DFT results

tetragonal ordered Ge0.5Si0.5S2 (space group #82) by hybrid DFT (HSE06) => calculated direct band gap 3.896 eV
tetragonal TaNi2Al3 (space group #123) by DFT (PBEsol) => ab-plane ρ × λ 13.05 10⁻¹⁶ Ω m², bulk resistivity × MFP, c direction 12.11 10⁻¹⁶ Ω m², Poisson's ratio from the Hill-averaged bulk and shear moduli 0.282, vL (polycrystal) 6.027 km s⁻¹, polycrystalline transverse sound velocity 3.323 km s⁻¹, ΘD (elastic) 466.4 K
tetragonal KNaCdSe2 (space group #119) by DFT (PBEsol) => lowest q = 0 optical phonon frequency ν_opt (minus sign if imaginary) 45.94 cm-1
tetragonal ZnInGaS4 (space group #82) by hybrid DFT (HSE06) => ΔEf -0.82 eV per atom
tetragonal SrCu2Te2 (space group #139), +1.2% uniaxial deformation along [100] by BLYP => strain energy Es 0.867 meV/atom, uniaxial stress (tension positive) 0.858 GPa
VPd (space group Pmma), +1.5% uniaxial strain along [100] by AM05 => cell volume per atom 13.7 Å^3/atom
tetragonal Al6PAs5 (space group #115) by DFT (PBEsol) => elastic constant C13 56.26 GPa, elastic constant C33 110.7 GPa, elastic constant C44 52.54 GPa, Poisson's ratio from the Hill-averaged bulk and shear moduli 0.270, empirical Vickers hardness estimate 6.119 GPa, vL (polycrystal) 6.060 km s⁻¹
CuO (space group P42/mmc) by BEEF-vdW (remark: without LO-TO splitting) => highest phonon wavenumber at q = 0 (without LO–TO splitting) 512 cm-1 [lab value: CuO (monoclinic tenorite, C2/c): highest zone-centre phonon 633.5 cm⁻¹ (powder, in situ Raman)]
tetragonal Ti2Rh (space group #139), under biaxial strain of -1.2% in the (001) plane by LAK => cell volume per atom 15.7 Å^3/atom
monoclinic Ba4CuAuO4Cl2 (space group #12) by DFT (PBEsol) => orientationally averaged electronic relative permittivity εr,∞ 3.817, long-wavelength refractive index n∞ averaged over polarisation directions 1.954
orthorhombic CaS3 (calcium trisulfide) (space group #41) by DFT (PBEsol) => electron effective mass m* 0.62 m_e
monoclinic PbMg2ZnSe4 (space group #6) by DFT (PBEsol) (remark: without LO-TO splitting) => highest phonon wavenumber at q = 0 (without LO–TO splitting) 281 cm-1
trigonal ordered MgS0.5Te0.5 (space group #156), +2.25% (0001) biaxial strain, out-of-plane dimension fixed by DFT (r2SCAN) (remark: without LO-TO splitting) => highest phonon wavenumber at q = 0 (without LO–TO splitting) 333 cm-1
monoclinic K2SbBr5 (space group #5) by rMS-RPBEl => electron effective mass m* 0.81 m_e
tetragonal Ru5Ni (space group #123) by DFT (PBEsol) => bulk modulus K 315 GPa
tetragonal Ti2TaN3 (space group #139) by SOGGA => ΔEf -1.69 eV per atom